First-principles data

Within DFT (r2SCAN), zinc-blende GaP [F-43m] (remark: without LO-TO splitting) is found to have a highest zone-center phonon of 362 cm⁻¹. Experiment gives GaP (F-43m) a highest zone-centre phonon of 366 cm⁻¹ (300 K, infrared reflectivity).

Within revPBE, InGaAsSb [R3m] (+3.6% biaxial strain in the (0001) plane) (remark: without LO-TO splitting) is found to have a highest zone-center phonon of 199 cm⁻¹.

Within PET-MAD-S 1.6 (machine-learned potential), GeSb2Se2Te2 [R3m, #160] (remark: without LO-TO splitting) is found to have a highest zone-center phonon of 176 cm⁻¹.

InTlP2 [R3m, #160] (-2% biaxial strain in the (11-20) plane) was studied in MACE-MPA-0+D3(BJ) (machine-learned potential) (remark: without LO-TO splitting), where its highest zone-center phonon equals 327 cm⁻¹.

Within GFN1-xTB (tight binding), PbSnSi6 [P-42m, #111] (remark: without LO-TO splitting) is found to have a highest zone-center phonon of 426 cm⁻¹.

Al2ScSb3 [P-6m2, #187] was studied in MACE-MPA-0 (machine-learned potential) (remark: without LO-TO splitting), where its highest zone-center phonon equals 239 cm⁻¹.

ordered Si0.5Ge0.5 [R-3m, #166] was studied in GFN1-xTB (tight binding) (remark: without LO-TO splitting), where its highest zone-center phonon equals 435 cm⁻¹. Experiment gives Si0.5Ge0.5 (diamond-type random alloy, Fd-3m) a highest zone-centre phonon of 490 cm⁻¹ (film, 300 K, Raman scattering).

Within DFT (PBE), half-Heusler TiNiSn [F-43m] (+1.5% biaxial strain in the (001) plane) (remark: without LO-TO splitting) is found to have a highest zone-center phonon of 239 cm⁻¹. When unstrained TiNiSn (F-43m) is measured, the highest zone-centre phonon is 255 cm⁻¹ (Raman spectroscopy).